Relaxed structures from a DFT study of Se on N's site in Si2CN4 (Aea2)

They can include metastable forms and reference structures, such as a clean host or a free molecule. Learned potentials proposed many of the starting structures, and made any amorphous part.

A periodic cell (C24N95SeSi48, charge +1), relaxed in r2SCAN with forces of up to 0.27 eV/Å left:
168
Lattice="0 -13.9259 0 0 0 -14.5487 10.9346 -6.963 -7.2743" pbc="T T T"
C 10.927 -7.334 -21.572
Se 10.294 -19.697 -21.069
N 10.236 -16.928 -21.053
Si 7.626 -18.078 -19.356
Si 8.772 -9.778 -19.41
Si 10.373 -16.693 -19.337
N 8.434 -8.131 -19.242
C 8.134 -6.967 -19.134
N 10.68 -15.089 -18.983
C 10.908 -13.908 -18.99
N 7.869 -5.797 -19.011
N 7.538 -10.715 -18.657
N 10.289 -10.118 -18.665
N 6.133 -17.669 -18.62
N 8.876 -17.142 -18.625
Si 7.696 -11.106 -16.983
Si 4.955 -9.779 -16.975
Si 10.429 -9.772 -16.973
Si 5.977 -4.141 -16.954
Si 8.71 -16.757 -16.947
C 8.188 -13.935 -16.752
N 8.308 -15.135 -16.706
N 8.065 -12.735 -16.745
N 5.304 -8.156 -16.681
N 10.784 -8.145 -16.71
C 5.44 -6.957 -16.725
N 5.569 -5.76 -16.707
N 7.498 -17.734 -16.209
N 10.235 -17.099 -16.212
N 6.178 -10.747 -16.235
N 3.441 -10.165 -16.225
N 8.913 -10.143 -16.232
N 4.773 -3.162 -16.203
Si 6.028 -11.117 -14.56
Si 3.308 -9.796 -14.556
Si 8.755 -9.791 -14.551
Si 7.659 -18.091 -14.534
Si 4.937 -16.738 -14.529
Si 10.396 -16.746 -14.533
Si 0.552 -10.856 -14.543
Si 2.275 -4.206 -14.546
N 0.146 -1.509 -14.505
N 10.763 -15.123 -14.259
C 5.478 -13.93 -14.303
N 5.646 -12.737 -14.305
N 2.861 -8.198 -14.276
N 8.373 -8.171 -14.284
C 2.835 -6.993 -14.337
C 8.202 -6.979 -14.301
N 2.808 -5.789 -14.336
N 8.03 -5.786 -14.256
N 5.304 -15.121 -14.239
N 6.146 -17.72 -13.787
N 8.88 -17.12 -13.794
N 7.537 -10.767 -13.805
N 2.06 -10.744 -13.794
N 4.803 -10.157 -13.802
N 10.269 -10.153 -13.806
N 0.723 -4.023 -13.778
N 3.411 -3.159 -13.784
Si 8.725 -16.771 -12.119
Si 2.2 -11.09 -12.104
Si 7.681 -11.131 -12.129
Si 4.953 -9.784 -12.126
Si 10.425 -9.808 -12.13
Si 0.569 -4.185 -12.066
Si 5.993 -4.154 -12.112
Si 3.282 -2.806 -12.106
C 8.206 -13.952 -11.872
C 2.724 -13.915 -11.881
N 2.537 -12.724 -11.873
N 5.332 -8.164 -11.864
C 5.461 -6.965 -11.878
N 2.894 -15.107 -11.843
N 8.369 -15.146 -11.831
N 8.046 -12.756 -11.848
N 10.825 -8.195 -11.834
N 5.587 -5.768 -11.835
N 0.196 -5.766 -11.643
N 7.513 -17.742 -11.364
N 10.243 -17.148 -11.374
N 6.163 -10.76 -11.382
N 0.685 -10.706 -11.374
N 8.902 -10.16 -11.385
N 3.433 -10.138 -11.377
N 2.078 -3.783 -11.358
N 4.796 -3.16 -11.365
Si 7.652 -18.131 -9.693
Si 10.359 -16.783 -9.711
Si 4.96 -16.736 -9.689
Si 0.524 -11.088 -9.694
Si 5.994 -11.102 -9.704
Si 3.266 -9.768 -9.7
Si 8.766 -9.832 -9.707
Si 2.239 -4.133 -9.679
C 0.005 -13.913 -9.481
N 0.159 -12.718 -9.477
C 2.76 -6.947 -9.453
N 7.98 -5.847 -9.461
N 10.658 -15.167 -9.383
N 5.351 -15.117 -9.422
C 5.492 -13.921 -9.447
N 5.638 -12.724 -9.409
N 8.578 -8.184 -9.37
N 2.891 -8.145 -9.449
C 8.268 -7.017 -9.45
N 2.633 -5.749 -9.398
N 2.042 -10.731 -8.953
N 7.502 -10.725 -8.955
N 10.241 -10.379 -8.974
N 4.778 -10.135 -8.952
N 0.713 -3.778 -8.956
N 6.158 -17.725 -8.929
N 8.883 -17.19 -8.921
N 3.443 -3.146 -8.943
Si 8.677 -16.718 -7.278
Si 2.201 -11.102 -7.278
Si 7.658 -11.097 -7.288
Si 10.447 -10.117 -7.317
Si 4.929 -9.772 -7.276
Si 0.555 -4.151 -7.283
Si 5.996 -4.148 -7.25
Si 3.282 -2.8 -7.27
N 8.19 -15.121 -7.088
C 8.129 -13.917 -7.085
N 2.896 -15.111 -6.982
C 2.737 -13.918 -7.034
N 2.579 -12.724 -7.023
N 8.063 -12.716 -7.027
N 5.291 -8.149 -7.006
C 0.009 -6.968 -7.035
C 5.453 -6.955 -7.018
N 0.19 -5.777 -7.026
N 5.618 -5.763 -6.966
N 7.527 -17.739 -6.493
N 0.687 -10.755 -6.521
N 6.167 -10.721 -6.526
N 8.935 -10.176 -6.538
N 3.42 -10.14 -6.522
N 2.071 -3.785 -6.537
N 4.795 -3.154 -6.51
Si 0.54 -11.139 -4.851
Si 6.018 -11.082 -4.851
Si 2.233 -4.158 -4.87
Si 4.925 -16.711 -4.833
Si 3.267 -9.786 -4.845
N 5.267 -15.083 -4.562
C 5.469 -13.896 -4.604
N 0.177 -12.764 -4.576
N 5.67 -12.708 -4.585
N 2.857 -8.174 -4.553
C 2.755 -6.973 -4.616
N 2.652 -5.773 -4.616
C 0.03 -0.035 -4.602
N 2.057 -10.775 -4.096
N 4.792 -10.128 -4.102
N 0.706 -3.837 -4.126
N 3.412 -3.164 -4.094
Si 0.601 -4.248 -2.472
Si 2.214 -11.119 -2.422
Si 3.264 -2.816 -2.416
C 2.693 -13.934 -2.15
C 0.05 -7.047 -2.2
N 0.386 -5.892 -2.215
N 2.868 -15.124 -2.139
N 2.493 -12.745 -2.08
N 0.697 -10.716 -1.667
N 2.058 -3.795 -1.66

A periodic cell (C24N95SeSi48, atomic moments summing to 0.6 μB), relaxed in r2SCAN:
168
Lattice="0 -13.9259 0 0 0 -14.5487 10.9346 -6.963 -7.2743" pbc="T T T"
Se 10.387 -19.861 -21.159
N 10.254 -16.925 -21.069
Si 7.639 -18.076 -19.374
Si 10.384 -16.711 -19.363
Si 8.765 -9.77 -19.41
N 8.403 -8.141 -19.16
C 8.138 -6.966 -19.123
N 10.713 -15.112 -18.969
C 10.91 -13.926 -18.989
N 7.879 -5.792 -19.04
N 7.533 -10.726 -18.658
N 10.277 -10.13 -18.661
N 6.138 -17.676 -18.629
N 8.88 -17.137 -18.634
Si 8.717 -16.758 -16.96
Si 7.684 -11.108 -16.985
Si 4.941 -9.789 -16.969
Si 10.418 -9.779 -16.978
Si 5.983 -4.148 -16.963
C 8.191 -13.935 -16.751
N 8.327 -15.133 -16.711
N 8.053 -12.738 -16.734
N 5.297 -8.164 -16.686
N 10.78 -8.153 -16.707
C 5.452 -6.968 -16.73
N 5.604 -5.773 -16.712
N 7.5 -17.726 -16.212
N 10.235 -17.108 -16.215
N 6.168 -10.755 -16.23
N 3.428 -10.163 -16.221
N 8.902 -10.146 -16.23
N 4.766 -3.191 -16.21
C 0.591 -14.264 -14.558
Si 6.012 -11.127 -14.555
Si 8.742 -9.796 -14.55
N 0.312 -1.515 -14.564
Si 7.659 -18.086 -14.538
Si 4.923 -16.76 -14.537
Si 10.396 -16.754 -14.539
Si 0.505 -11.011 -14.516
Si 3.277 -9.818 -14.546
Si 2.234 -4.212 -14.542
N 5.301 -15.137 -14.269
N 10.77 -15.129 -14.272
C 5.471 -13.945 -14.313
N 5.645 -12.753 -14.295
N 2.884 -8.207 -14.253
N 8.36 -8.174 -14.279
C 2.805 -7.006 -14.316
C 8.198 -6.979 -14.307
N 2.736 -5.804 -14.316
N 8.037 -5.785 -14.275
N 6.143 -17.729 -13.792
N 8.88 -17.117 -13.791
N 2.047 -10.778 -13.796
N 7.524 -10.769 -13.803
N 4.788 -10.171 -13.799
N 10.255 -10.155 -13.802
N 0.689 -4.017 -13.782
N 3.404 -3.188 -13.789
Si 8.729 -16.77 -12.112
Si 2.194 -11.115 -12.112
Si 7.673 -11.126 -12.124
Si 4.939 -9.797 -12.126
Si 10.414 -9.809 -12.124
Si 0.548 -4.196 -12.082
Si 5.992 -4.158 -12.115
Si 3.267 -2.821 -12.116
C 2.729 -13.929 -11.869
C 8.213 -13.945 -11.871
N 5.319 -8.172 -11.869
C 5.463 -6.975 -11.888
N 2.892 -15.123 -11.846
N 8.38 -15.139 -11.834
N 8.049 -12.75 -11.846
N 2.569 -12.735 -11.826
N 10.815 -8.193 -11.847
N 5.606 -5.779 -11.847
N 0.165 -5.776 -11.647
N 7.508 -17.732 -11.365
N 10.239 -17.158 -11.368
N 6.157 -10.764 -11.377
N 0.685 -10.722 -11.372
N 8.89 -10.15 -11.383
N 3.421 -10.145 -11.378
N 2.064 -3.798 -11.365
N 4.784 -3.179 -11.369
Si 7.66 -18.11 -9.691
Si 10.395 -16.807 -9.695
Si 4.946 -16.742 -9.694
Si 0.524 -11.098 -9.699
Si 5.994 -11.104 -9.697
Si 3.261 -9.779 -9.704
Si 8.758 -9.819 -9.699
Si 2.219 -4.145 -9.688
C 0 -13.921 -9.472
C 5.478 -13.923 -9.453
C 2.747 -6.958 -9.453
C 8.251 -7 -9.454
N 7.976 -5.826 -9.468
N 10.773 -15.195 -9.416
N 5.321 -15.118 -9.432
N 0.153 -12.726 -9.449
N 5.636 -12.729 -9.411
N 2.89 -8.155 -9.44
N 8.529 -8.173 -9.386
N 2.607 -5.762 -9.403
N 2.04 -10.74 -8.95
N 10.227 -10.333 -8.963
N 4.773 -10.137 -8.951
N 0.699 -3.785 -8.952
N 6.157 -17.714 -8.937
N 8.889 -17.161 -8.93
N 7.498 -10.721 -8.948
N 3.431 -3.167 -8.946
Si 8.706 -16.711 -7.274
Si 2.202 -11.106 -7.276
Si 7.675 -11.079 -7.277
Si 10.471 -9.98 -7.306
Si 4.931 -9.771 -7.277
Si 0.542 -4.153 -7.279
Si 6.001 -4.138 -7.259
Si 3.271 -2.813 -7.272
N 8.225 -15.105 -7.09
C 8.148 -13.902 -7.078
N 2.884 -15.119 -7.001
C 2.734 -13.924 -7.038
N 2.583 -12.729 -7.015
N 8.06 -12.702 -7.012
N 5.291 -8.144 -7.015
C 0.003 -6.973 -7.038
C 5.457 -6.95 -7.031
N 0.172 -5.78 -7.018
N 5.62 -5.757 -6.987
N 7.523 -17.716 -6.504
N 0.686 -10.758 -6.522
N 6.167 -10.716 -6.523
N 3.422 -10.143 -6.522
N 8.928 -10.132 -6.539
N 2.058 -3.793 -6.534
N 4.785 -3.163 -6.516
Si 6.014 -11.088 -4.851
Si 2.217 -4.16 -4.862
Si 4.921 -16.723 -4.839
Si 0.539 -11.136 -4.849
Si 3.266 -9.791 -4.844
N 5.275 -15.094 -4.588
C 5.463 -13.905 -4.62
N 0.191 -12.767 -4.586
N 5.652 -12.714 -4.596
N 2.888 -8.17 -4.57
C 2.752 -6.974 -4.617
N 2.617 -5.777 -4.605
C 0.033 -0.035 -4.608
N 2.047 -10.759 -4.093
N 4.787 -10.135 -4.099
N 0.693 -3.834 -4.117
N 3.412 -3.182 -4.094
Si 0.563 -4.232 -2.453
Si 2.211 -11.134 -2.419
Si 3.252 -2.839 -2.413
N 2.893 -15.14 -2.157
C 2.744 -13.947 -2.19
N 2.609 -12.749 -2.177
C 0.055 -7.05 -2.207
N 0.284 -5.87 -2.208
N 0.695 -10.783 -1.659
N 2.048 -3.827 -1.667

A periodic cell (C24N95SeSi48, charge -1), relaxed in r2SCAN with forces of up to 0.10 eV/Å left:
168
Lattice="0 -13.9259 0 0 0 -14.5487 10.9346 -6.963 -7.2743" pbc="T T T"
Se 10.316 -19.807 -21.111
N 10.283 -16.76 -21.105
Si 7.647 -18.117 -19.396
Si 10.37 -16.705 -19.39
Si 8.778 -9.772 -19.416
N 8.423 -8.155 -19.124
C 8.109 -6.99 -19.111
N 7.757 -5.841 -19.024
N 10.597 -15.104 -18.88
C 10.889 -13.94 -18.919
N 7.541 -10.74 -18.67
N 10.284 -10.162 -18.672
N 8.883 -17.188 -18.641
Si 8.708 -16.781 -16.98
Si 7.686 -11.122 -16.996
Si 4.933 -9.8 -16.971
Si 10.423 -9.782 -16.995
Si 5.978 -4.154 -16.979
C 10.933 -20.88 -16.78
C 8.172 -13.957 -16.768
N 8.289 -15.157 -16.729
N 8.05 -12.756 -16.747
N 5.302 -8.172 -16.696
N 10.775 -8.151 -16.736
C 5.44 -6.974 -16.74
N 5.573 -5.777 -16.72
N 7.494 -17.746 -16.218
N 10.224 -17.115 -16.218
N 6.17 -10.763 -16.239
N 3.421 -10.172 -16.227
N 8.909 -10.163 -16.241
N 4.765 -3.192 -16.216
Si 6.008 -11.13 -14.563
Si 8.743 -9.802 -14.565
Si 7.65 -18.09 -14.543
Si 4.913 -16.761 -14.543
Si 10.384 -16.756 -14.548
Si 0.415 -11.081 -14.488
Si 3.243 -9.843 -14.549
Si 2.243 -4.236 -14.547
N 0.441 -1.602 -14.475
C 1.163 -14.572 -14.409
N 2.823 -5.808 -14.352
N 5.302 -15.141 -14.27
N 10.75 -15.126 -14.286
C 5.471 -13.949 -14.316
C 10.929 -13.935 -14.326
N 5.661 -12.759 -14.302
N 2.879 -8.216 -14.267
N 8.37 -8.175 -14.306
C 2.838 -7.015 -14.339
C 8.199 -6.982 -14.316
N 8.03 -5.789 -14.266
N 6.135 -17.732 -13.797
N 8.871 -17.12 -13.798
N 2.017 -10.787 -13.809
N 7.52 -10.76 -13.809
N 4.776 -10.185 -13.812
N 10.254 -10.16 -13.811
N 0.682 -4.112 -13.792
N 3.395 -3.184 -13.793
Si 8.727 -16.767 -12.118
Si 2.171 -11.126 -12.138
Si 7.672 -11.117 -12.13
Si 4.927 -9.806 -12.142
Si 10.415 -9.807 -12.134
Si 0.56 -4.236 -12.083
Si 5.99 -4.159 -12.12
Si 3.265 -2.807 -12.12
N 8.38 -15.131 -11.859
C 8.212 -13.938 -11.889
N 8.048 -12.743 -11.861
N 5.31 -8.176 -11.894
N 10.807 -8.189 -11.868
C 5.462 -6.98 -11.902
N 5.615 -5.785 -11.852
N 2.928 -15.115 -11.796
C 2.728 -13.926 -11.846
N 2.557 -12.734 -11.791
N 0.237 -5.806 -11.581
N 7.502 -17.72 -11.372
N 10.234 -17.157 -11.375
N 6.155 -10.759 -11.383
N 0.696 -10.67 -11.369
N 3.417 -10.159 -11.392
N 8.894 -10.148 -11.387
N 2.069 -3.795 -11.372
N 4.784 -3.182 -11.376
Si 7.669 -18.091 -9.693
Si 10.402 -16.812 -9.693
Si 4.947 -16.737 -9.705
Si 0.52 -11.086 -9.718
Si 5.998 -11.095 -9.702
Si 3.255 -9.785 -9.722
Si 8.765 -9.801 -9.701
Si 2.225 -4.142 -9.697
N 10.79 -15.188 -9.468
N 5.314 -15.108 -9.451
C 5.48 -13.916 -9.463
N 0.155 -12.723 -9.478
N 2.885 -8.153 -9.47
C 2.751 -6.955 -9.466
C 8.259 -6.981 -9.464
N 7.985 -5.809 -9.493
N 5.65 -12.722 -9.412
N 8.515 -8.16 -9.405
N 2.623 -5.758 -9.398
N 2.034 -10.734 -8.954
N 7.504 -10.712 -8.956
N 10.238 -10.307 -8.967
N 4.77 -10.135 -8.959
N 0.705 -3.78 -8.958
N 3.432 -3.16 -8.954
N 6.158 -17.703 -8.947
N 8.882 -17.126 -8.941
Si 8.716 -16.684 -7.275
Si 2.195 -11.103 -7.284
Si 7.688 -11.066 -7.283
Si 10.501 -9.998 -7.299
Si 4.928 -9.764 -7.284
Si 0.544 -4.152 -7.289
Si 6.011 -4.124 -7.268
Si 3.272 -2.812 -7.28
N 8.12 -15.093 -7.146
C 8.108 -13.889 -7.098
N 2.873 -15.12 -7.008
C 2.719 -13.925 -7.048
N 2.562 -12.731 -7.029
N 8.078 -12.684 -7.001
N 5.263 -8.131 -7.025
C 5.447 -6.939 -7.046
N 0.172 -5.78 -7.033
N 5.616 -5.748 -7.01
N 7.519 -17.694 -6.51
N 0.681 -10.749 -6.528
N 6.175 -10.697 -6.532
N 3.424 -10.156 -6.524
N 8.945 -10.116 -6.549
N 2.058 -3.793 -6.542
N 4.783 -3.159 -6.527
Si 0.533 -11.128 -4.854
Si 6.019 -11.089 -4.863
Si 2.216 -4.165 -4.871
Si 4.927 -16.732 -4.847
Si 3.263 -9.807 -4.843
N 5.251 -15.094 -4.589
C 5.455 -13.908 -4.636
N 0.183 -12.763 -4.616
N 5.655 -12.719 -4.63
N 2.892 -8.18 -4.581
C 2.742 -6.986 -4.633
N 2.591 -5.791 -4.628
C 0.026 -0.031 -4.629
N 6.146 -17.671 -4.091
N 2.038 -10.761 -4.094
N 4.787 -10.149 -4.102
N 0.697 -3.824 -4.125
N 3.421 -3.209 -4.104
Si 0.562 -4.223 -2.458
Si 2.186 -11.14 -2.408
Si 3.252 -2.845 -2.427
N 2.899 -15.145 -2.237
C 2.743 -13.951 -2.229
N 2.616 -12.754 -2.213
C 0.052 -7.041 -2.237
N 0.259 -5.855 -2.228
N 0.682 -10.786 -1.655
N 2.051 -3.832 -1.672

A periodic cell (C12N47SeSi24, charge -1), relaxed in r2SCAN with forces of up to 0.34 eV/Å left:
84
Lattice="10.9346 0 0 5.4673 -6.963 -7.2743 5.4673 6.963 -7.2743" pbc="T T T"
C 16.407 -0.014 -14.335
C 11.018 -0.404 -13.151
N 13.869 -1.159 -11.898
N 19.267 -1.241 -11.859
C 13.72 0.034 -11.902
C 19.131 -0.043 -11.878
N 18.943 1.149 -11.816
N 13.644 1.237 -11.825
Si 7.702 -4.088 -9.736
Si 13.165 -4.146 -9.732
Si 10.447 -2.847 -9.727
Si 15.872 -2.749 -9.737
Si 11.482 2.797 -9.723
Si 16.946 2.878 -9.691
Si 8.758 4.177 -9.716
Si 14.208 4.158 -9.681
N 10.826 -1.211 -9.545
N 16.038 -1.084 -9.504
C 10.957 -0.014 -9.534
C 16.32 0.085 -9.477
N 11.083 1.182 -9.436
N 16.577 1.26 -9.387
N 17.189 -3.544 -8.989
N 8.944 -3.169 -8.961
N 14.392 -3.215 -8.963
N 13.004 3.135 -8.968
N 7.536 3.217 -8.968
N 10.275 3.789 -8.976
N 11.669 -3.779 -8.948
N 15.741 3.857 -8.928
Se 16.236 -6.134 -7.71
Si 5.999 -4.105 -7.355
Si 11.492 -4.16 -7.282
Si 14.217 -2.863 -7.282
Si 8.763 -2.84 -7.285
Si 7.712 2.777 -7.314
Si 13.116 2.764 -7.292
Si 10.403 4.136 -7.297
Si 15.9 4.055 -7.203
C 13.604 -0.061 -7.066
C 8.306 -0.019 -7.099
N 8.251 1.184 -7.147
N 11.076 -5.78 -7.042
N 13.744 -1.257 -7.043
N 8.378 -1.218 -6.996
N 13.448 1.133 -7.027
N 10.8 5.753 -7.02
N 6.172 2.963 -6.574
N 7.527 -3.787 -6.54
N 13.012 -3.848 -6.528
N 10.281 -3.185 -6.525
N 15.749 -3.106 -6.539
N 11.605 3.153 -6.55
N 14.347 3.689 -6.547
N 8.88 3.795 -6.55
N 5.365 5.422 -6.324
Si 7.702 -4.138 -4.863
Si 4.952 -2.842 -4.857
Si 10.422 -2.805 -4.852
Si 6.03 2.76 -4.865
Si 11.465 2.834 -4.862
Si 14.23 4.109 -4.886
Si 8.738 4.179 -4.881
Si 13.154 -4.184 -4.845
N 10.809 -1.178 -4.609
C 5.53 -0.05 -4.554
C 10.934 0.021 -4.612
N 11.059 1.219 -4.568
N 5.31 -1.234 -4.504
N 5.759 1.13 -4.53
N 6.176 -3.812 -4.122
N 11.64 -3.772 -4.101
N 3.434 -3.2 -4.11
N 8.899 -3.128 -4.099
N 7.524 3.216 -4.126
N 12.986 3.178 -4.139
N 4.773 3.668 -4.095
N 10.259 3.829 -4.134
N 2.637 1.24 -2.262
N 7.965 1.165 -2.308
N 2.938 -1.153 -2.193
C 2.775 0.044 -2.248
C 8.142 -0.019 -2.22
N 8.279 -1.213 -2.093

A periodic cell (C12N47SeSi24, atomic moments summing to 0.6 μB), relaxed in r2SCAN with forces of up to 0.34 eV/Å left:
84
Lattice="10.9346 0 0 5.4673 -6.963 -7.2743 5.4673 6.963 -7.2743" pbc="T T T"
C 16.387 0.017 -14.297
C 10.932 -0.255 -13.688
N 19.284 -1.212 -11.859
C 13.677 0.014 -11.875
C 19.142 -0.015 -11.888
N 13.776 -1.185 -11.845
N 13.586 1.216 -11.838
N 18.982 1.181 -11.846
Si 13.141 -4.158 -9.704
Si 7.712 -4.066 -9.725
Si 10.441 -2.807 -9.717
Si 15.858 -2.744 -9.724
Si 11.458 2.82 -9.69
Si 16.956 2.867 -9.682
Si 14.197 4.145 -9.66
Si 8.746 4.2 -9.7
N 10.839 -1.18 -9.522
N 16.047 -1.093 -9.464
C 10.928 0.02 -9.491
C 16.34 0.074 -9.453
N 11.012 1.22 -9.397
N 16.612 1.246 -9.377
N 17.165 -3.581 -8.974
N 10.266 3.839 -8.954
N 11.647 -3.758 -8.936
N 14.388 -3.234 -8.946
N 8.93 -3.121 -8.948
N 12.989 3.129 -8.945
N 7.532 3.235 -8.943
N 15.734 3.828 -8.914
Se 16.297 -6.121 -7.929
Si 11.472 -4.134 -7.267
Si 6.037 -4.031 -7.325
Si 14.209 -2.859 -7.272
Si 8.76 -2.802 -7.267
Si 7.706 2.799 -7.287
Si 13.095 2.763 -7.267
Si 10.398 4.168 -7.268
Si 15.872 4.01 -7.203
C 8.26 -0.002 -7.057
N 8.214 1.2 -7.1
N 11.049 -5.748 -7.019
N 8.313 -1.205 -6.956
N 13.844 -1.236 -7.022
C 13.625 -0.052 -7.041
N 13.397 1.129 -6.998
N 10.786 5.783 -6.963
N 7.54 -3.795 -6.521
N 12.994 -3.817 -6.515
N 15.731 -3.178 -6.508
N 10.27 -3.146 -6.508
N 6.166 3 -6.537
N 11.592 3.169 -6.526
N 14.338 3.68 -6.517
N 8.873 3.819 -6.529
N 5.309 5.501 -6.467
Si 14.21 4.128 -4.862
Si 8.715 4.167 -4.856
Si 13.146 -4.156 -4.833
Si 7.692 -4.138 -4.833
Si 4.952 -2.839 -4.833
Si 10.414 -2.79 -4.83
Si 6.015 2.765 -4.834
Si 11.451 2.845 -4.842
N 5.35 -1.23 -4.564
N 10.788 -1.165 -4.571
C 5.507 -0.037 -4.565
C 10.92 0.034 -4.579
N 5.668 1.153 -4.499
N 11.047 1.233 -4.522
N 6.167 -3.815 -4.097
N 11.632 -3.766 -4.088
N 3.429 -3.171 -4.095
N 8.894 -3.145 -4.077
N 7.522 3.177 -4.101
N 12.973 3.195 -4.119
N 4.78 3.733 -4.099
N 10.244 3.844 -4.116
N 2.914 -1.126 -2.193
C 8.11 -0.032 -2.187
C 2.795 0.076 -2.241
N 7.91 1.151 -2.24
N 2.672 1.276 -2.232
N 8.301 -1.219 -2.07

A periodic cell (C12N47SeSi24, charge +1), relaxed in HSE06 with forces of up to 0.41 eV/Å left:
84
Lattice="10.9346 0 0 5.4673 -6.963 -7.2743 5.4673 6.963 -7.2743" pbc="T T T"
C 16.396 0.023 -14.328
N 19.341 -1.167 -11.955
N 13.823 -1.162 -11.876
C 13.662 0.026 -11.897
C 19.077 0.001 -11.881
N 13.489 1.214 -11.876
N 18.839 1.172 -11.794
Si 13.155 -4.166 -9.698
Si 7.698 -4.139 -9.707
Si 10.438 -2.799 -9.709
Si 15.854 -2.807 -9.714
Si 11.448 2.845 -9.713
Si 16.968 2.765 -9.738
Si 14.211 4.135 -9.698
Si 8.715 4.151 -9.698
C 10.936 0.021 -9.492
C 16.432 -0.032 -9.476
N 16.722 1.124 -9.509
N 11.104 1.207 -9.498
N 10.764 -1.166 -9.439
N 16.148 -1.191 -9.384
N 11.649 -3.77 -8.951
N 17.117 -3.726 -8.958
N 8.925 -3.186 -8.962
N 12.953 3.222 -8.958
N 15.686 3.603 -8.962
N 10.23 3.801 -8.951
N 14.374 -3.214 -8.937
N 7.505 3.186 -8.94
Si 11.48 -4.137 -7.278
Si 6.03 -3.886 -7.285
Si 8.777 -2.808 -7.293
Si 14.16 -2.763 -7.291
Si 7.738 2.767 -7.285
Si 13.115 2.838 -7.292
Si 15.903 3.821 -7.304
Si 10.401 4.173 -7.28
N 5.6 5.472 -7.201
N 13.662 -1.175 -7.083
C 8.297 -0.013 -7.089
C 13.591 0.022 -7.096
N 8.283 1.185 -7.099
N 13.51 1.216 -7.062
N 11.074 -5.751 -7.015
N 8.314 -1.21 -7.03
N 10.781 5.797 -7.04
C 5.454 6.605 -7.038
Se 15.769 -5.75 -6.581
N 7.538 -3.77 -6.534
N 13.009 -3.802 -6.526
N 10.276 -3.147 -6.53
N 15.714 -2.987 -6.522
N 6.19 2.952 -6.51
N 11.626 3.212 -6.523
N 8.882 3.814 -6.529
N 14.392 3.753 -6.532
Si 10.408 -2.781 -4.854
Si 11.478 2.843 -4.851
Si 8.738 4.172 -4.854
Si 14.229 4.151 -4.857
Si 7.674 -4.117 -4.844
Si 13.121 -4.145 -4.846
Si 4.92 -2.754 -4.81
Si 6.032 2.781 -4.801
N 10.767 -1.153 -4.602
C 10.944 0.032 -4.618
N 11.121 1.217 -4.58
N 5.227 -1.148 -4.462
C 5.445 0.027 -4.456
N 5.654 1.202 -4.379
N 11.621 -3.753 -4.109
N 6.156 -3.737 -4.114
N 3.418 -3.198 -4.097
N 8.89 -3.143 -4.107
N 7.543 3.187 -4.094
N 13.002 3.198 -4.104
N 4.819 3.816 -4.122
N 10.257 3.817 -4.11
N 2.857 -1.182 -2.205
C 2.693 0.003 -2.198
C 8.274 -0.015 -2.175
N 8.017 1.154 -2.203
N 8.551 -1.183 -2.087
N 2.508 1.189 -2.129

A periodic cell (C12N47SeSi24, net moment 1 μB), relaxed in HSE06:
84
Lattice="10.9346 0 0 5.4673 -6.963 -7.2743 5.4673 6.963 -7.2743" pbc="T T T"
C 16.387 0.022 -14.322
N 13.831 -1.172 -11.859
N 19.342 -1.154 -11.885
C 13.662 0.015 -11.876
C 19.084 0.017 -11.868
N 13.496 1.203 -11.837
N 18.834 1.187 -11.813
Si 13.136 -4.16 -9.69
Si 7.681 -4.137 -9.704
Si 10.413 -2.799 -9.697
Si 15.86 -2.833 -9.697
Si 11.443 2.844 -9.702
Si 16.943 2.775 -9.726
Si 8.703 4.149 -9.692
Si 14.205 4.136 -9.696
C 10.929 0.021 -9.473
C 16.43 -0.04 -9.491
N 16.678 1.127 -9.525
N 11.108 1.206 -9.459
N 10.749 -1.164 -9.434
N 16.189 -1.21 -9.407
N 8.9 -3.177 -8.951
N 15.669 3.619 -8.953
N 11.629 -3.763 -8.942
N 17.102 -3.77 -8.945
N 14.36 -3.208 -8.934
N 7.495 3.173 -8.94
N 12.944 3.233 -8.948
N 10.218 3.792 -8.942
Si 11.467 -4.129 -7.269
Si 5.967 -4.015 -7.255
Si 8.732 -2.823 -7.278
Si 14.168 -2.757 -7.282
Si 7.696 2.776 -7.272
Si 13.134 2.866 -7.279
Si 15.926 3.971 -7.3
Si 10.384 4.167 -7.272
N 5.759 5.477 -7.295
C 6.036 6.646 -7.299
N 13.671 -1.152 -7.108
C 8.256 -0.017 -7.066
C 13.605 0.045 -7.093
N 8.213 1.18 -7.079
N 11.096 -5.755 -7.009
N 8.306 -1.214 -7.003
N 13.53 1.24 -7.033
N 10.743 5.8 -7.035
Se 15.854 -5.906 -6.636
N 7.508 -3.792 -6.527
N 12.986 -3.766 -6.519
N 10.243 -3.164 -6.523
N 15.711 -2.977 -6.525
N 6.154 2.976 -6.505
N 11.626 3.223 -6.521
N 8.872 3.796 -6.518
N 14.385 3.811 -6.531
Si 11.476 2.845 -4.851
Si 14.221 4.174 -4.853
Si 7.653 -4.137 -4.843
Si 13.113 -4.133 -4.847
Si 4.914 -2.766 -4.819
Si 10.386 -2.788 -4.85
Si 6.005 2.785 -4.807
Si 8.726 4.158 -4.843
N 10.737 -1.153 -4.614
C 10.938 0.028 -4.629
N 11.141 1.209 -4.598
C 5.44 0.019 -4.459
N 5.251 -1.162 -4.448
N 5.623 1.2 -4.397
N 6.142 -3.748 -4.102
N 11.609 -3.743 -4.102
N 3.408 -3.192 -4.093
N 8.871 -3.155 -4.106
N 7.52 3.185 -4.088
N 12.987 3.222 -4.101
N 4.8 3.811 -4.106
N 10.242 3.789 -4.098
N 2.868 -1.184 -2.197
C 2.723 0.005 -2.222
C 8.251 -0.009 -2.177
N 2.588 1.197 -2.215
N 7.985 1.159 -2.196
N 8.521 -1.177 -2.113
